DFT results

Compound	Space group	Functional	Bulk modulus [GPa]	lab value
Gd2Ni3B6	Cmmm	r2SCAN	192	-
Cr₃GeC	Cmcm, orthorhombic	PBEsol	224	-
CaSn	Cmcm	r2SCAN	42	-
LiCl₃	C2/m, monoclinic	r²SCAN+rVV10	24	-
cubic perovskite PbGeO₃	-	r2SCAN	193	bulk modulus 196 GPa (powder, Birch-Murnaghan fit to diamond-anvil-cell P-V data)
LiLu3SiS7	P63	r²SCAN+rVV10	74	-
Al₃Rh₄Mg	Im-3m, cubic	PBEsol	194	-
SnSrLi₂S₄	I-42m, tetragonal	r2SCAN	41	-
Li₃BP₂O₈	P-1, triclinic	r2SCAN	71	-
SrHfB₂O₆	R-3, rhombohedral	r2SCAN	112	-
Ga₃Ni₂Li	P-3m1, trigonal	r2SCAN	126	-
LaIO₄	C222₁, orthorhombic	r²SCAN+rVV10	57	-
Li₄O₃	C2/m, monoclinic	r2SCAN	78	-
BeLiNaI₄	I-4, tetragonal	r²SCAN+rVV10	11	-
LiBiO3	Pnma	r2SCAN	102	-
LuSF	R-3m, rhombohedral	r2SCAN	91	-
NaCu4P2	P42/mnm	r2SCAN	109	-
Li₂Si₂O₅	Ccc2, orthorhombic	r2SCAN	83	-
Nb₃ErC₄	R-3m, rhombohedral	r2SCAN	263	-
pyrite-type PtSb2	Pa-3	r2SCAN	118	-
CaSrH₂Br₂	P4mm, tetragonal	r2SCAN	27	-
BaNdInO4	Cmcm	r2SCAN	122	-
NbLaO₄	P2₁/c, monoclinic	r2SCAN	129	NbLaO4 (C2/c): bulk modulus 111 GPa
K₃GeClF₆	P6₃mc, hexagonal	r2SCAN	24	-
Ce₂ON₂	P-3m1, trigonal	r2SCAN	147	-
Ba2SnI6	P31m	r²SCAN+rVV10	22	-
InZr₂N MAX phase	-	r2SCAN	143	-
CsGaS2-mC16	C2/c	r²SCAN+rVV10	19	-
m-VLaO₄	-	r2SCAN	105	bulk modulus 106 GPa (equation of state)
In₃Pd₄Y	Im-3m, cubic	r2SCAN	119	-
Mg3V6C2N6	P-31m	r2SCAN	214	-
alpha-AlAgO₂	-	r2SCAN	174	-